Simulation summary

We ran GGA-PBE on GdOPRu [P4/nmm] and found that its cell volume per atom is 16.1 Å³ per atom.

We ran HSE06+D3 on F2Hg3Se2 [I213] and found that its cell volume per atom is 20.6 Å³ per atom.

We ran GGA-PBE on intermetallic CeAl2 [Fd-3m] and found that its cell volume per atom is 21.0 Å³ per atom. Experimentally, it has a volume of 21.74 Å³/atom (diffraction).

When the lead nickel palladium fluoride PbNiPdF6 [P21] is calculated with r²SCAN+U, the cell volume per atom is 14.9 Å³ per atom.

When the magnesium indium selenide Mg2In2Se5 [C2] is calculated with r²SCAN+rVV10, the cell volume per atom is 27.8 Å³ per atom.

We ran r²SCAN+rVV10 on ThCr2Si2-type Co2Se2Tl [I4/mmm] and found that its cell volume per atom is 20.3 Å³ per atom. In the lab, it shows a volume of 19.73 Å³/atom (diffraction).

When the lithium beryllium silicide Li6BeSi2 [R-3m] is calculated with GGA-PBE, the cell volume per atom is 15.5 Å³ per atom.

We ran r²SCAN+rVV10 on CsScSe2 [P63/mmc] and found that its cell volume per atom is 28.7 Å³ per atom.